crystal  symmetry  expt.  functional  result
3R-NbSe₂  -  NbSe2 (P63/mmc): plasma energy = 1.21 eV (along c, conductivity sum rule to 8)  r²SCAN+rVV10  plasma frequency 1.42 eV; √⟨v_F²⟩ 2.10 ×10⁵ m/s; ρ0λ product 63.1 ×10⁻¹⁶ Ω m²; plasma frequency along the direction where it is lowest 1.04 eV; max. plasma freq. 1.58 eV; ρλ along the most favorable axis 48.3 ×10⁻¹⁶ Ω m²
thallium silver fluoride (Tl₂AgF₆)  P4₂/mnm  -  r²SCAN  plasma frequency 2.61 eV; √⟨v_F²⟩ 5.61 ×10⁵ m/s; ρ0λ product 40.8 ×10⁻¹⁶ Ω m²; plasma frequency along the direction where it is lowest 1.98 eV; max. plasma freq. 2.88 eV; ρλ along the most favorable axis 33.7 ×10⁻¹⁶ Ω m²
indium gallium germanide (InGa₂Ge₂)  I4/mmm  -  r²SCAN  plasma frequency 5.81 eV; √⟨v_F²⟩ 9.56 ×10⁵ m/s; ρ0λ product 15.2 ×10⁻¹⁶ Ω m²; plasma frequency along the direction where it is lowest 4.39 eV; max. plasma freq. 6.40 eV; ρλ along the most favorable axis 12.9 ×10⁻¹⁶ Ω m²
intermetallic Pd₆PtZn₂  P4₂/mnm  -  r²SCAN  plasma frequency 3.36 eV; √⟨v_F²⟩ 2.64 ×10⁵ m/s; ρ0λ product 14.8 ×10⁻¹⁶ Ω m²; plasma frequency along the direction where it is lowest 2.64 eV; max. plasma freq. 3.67 eV; ρλ along the most favorable axis 13.1 ×10⁻¹⁶ Ω m²
ScAu2Ge  Cmcm  -  r²SCAN  plasma frequency 3.66 eV; √⟨v_F²⟩ 5.08 ×10⁵ m/s; ρ0λ product 19.8 ×10⁻¹⁶ Ω m²; plasma frequency along the direction where it is lowest 2.85 eV; max. plasma freq. 4.72 eV; ρλ along the most favorable axis 12.9 ×10⁻¹⁶ Ω m²
intermetallic AuSn₅  Cmmm  -  r²SCAN  plasma frequency 8.22 eV; √⟨v_F²⟩ 11.8 ×10⁵ m/s; ρ0λ product 9.04 ×10⁻¹⁶ Ω m²; plasma frequency along the direction where it is lowest 6.99 eV; max. plasma freq. 9.20 eV; ρλ along the most favorable axis 7.36 ×10⁻¹⁶ Ω m²
intermetallic La₄Pd₁₂Zn  Im3̄m  -  r²SCAN  plasma frequency 3.03 eV; √⟨v_F²⟩ 6.61 ×10⁵ m/s; ρ0λ product 38.4 ×10⁻¹⁶ Ω m²
intermetallic HfZrIrCu  F4̄3m  -  r²SCAN  plasma frequency 4.42 eV; √⟨v_F²⟩ 4.19 ×10⁵ m/s; ρ0λ product 11.4 ×10⁻¹⁶ Ω m²
niobium boride (NbB)  Pnma  -  r²SCAN  plasma frequency 4.10 eV; √⟨v_F²⟩ 6.02 ×10⁵ m/s; ρ0λ product 18.6 ×10⁻¹⁶ Ω m²; plasma frequency along the direction where it is lowest 3.64 eV; max. plasma freq. 4.58 eV; ρλ along the most favorable axis 15.9 ×10⁻¹⁶ Ω m²
Sc₂FeRu₂Rh₃B₂  Pbam  -  r²SCAN  plasma frequency 2.88 eV; √⟨v_F²⟩ 3.45 ×10⁵ m/s; ρ0λ product 21.4 ×10⁻¹⁶ Ω m²; plasma frequency along the direction where it is lowest 2.11 eV; max. plasma freq. 3.81 eV; ρλ along the most favorable axis 11.9 ×10⁻¹⁶ Ω m²
HfW3Fe8  P3m1  -  r²SCAN  plasma frequency 2.21 eV; √⟨v_F²⟩ 1.64 ×10⁵ m/s; ρ0λ product 20.0 ×10⁻¹⁶ Ω m²; plasma frequency along the direction where it is lowest 1.99 eV; max. plasma freq. 2.31 eV; ρλ along the most favorable axis 18.4 ×10⁻¹⁶ Ω m²
intermetallic MoNi₆Ga  P4/mmm  -  r²SCAN  plasma frequency 2.81 eV; √⟨v_F²⟩ 1.98 ×10⁵ m/s; ρ0λ product 15.0 ×10⁻¹⁶ Ω m²; plasma frequency along the direction where it is lowest 2.31 eV; max. plasma freq. 3.02 eV; ρλ along the most favorable axis 12.3 ×10⁻¹⁶ Ω m²